crystal; symmetry; system; observed; functional; remark; total magnetic moment per atom [Bohr magnetons per atom]
Ba2MnTeO6; Fm-3m; +0.75% biaxial strain in the (001) plane; -; GGA-PBEsol; not the ground state; 0.50
MnSrAs; P4/nmm; -; -; DFT-LDA; not the ground state; 0.62
Ni3Cu; Fmmm; -; -; MS0; -; 0.52
TiWSi2O8; Imm2; -; -; r²SCAN+rVV10; -; 0.17
LiFeZrSnO6; R3; -; -; HSE; not the ground state; 0.50
Fe3GaSb2; P6/mmm; -; -; GGA-PBEsol; -; 0.00
Ga4Mn; Im-3m; -; -; WC; -; 0.00
Pt2PdMnO6; Cmmm; -; -; PBEsol+SOC; not the ground state; 0.49
Mg2TiCd; P4/mmm; -; -; WC; not the ground state; 0.24
PtNi; R-3m; -; Ni0.5Pt0.5 (alloy, Fm-3m): saturation moment per atom 0.22 μB (average moment per atom); optB86b-vdW; -; 0.48
Co4Al3Ge; P4/mmm; -2% biaxial strain in the (001) plane; -; GGA-PBEsol; -; 0.14
FeLuY2O; P4/mmm; at 15 gigapascals; -; GGA-PBEsol; -; 0.34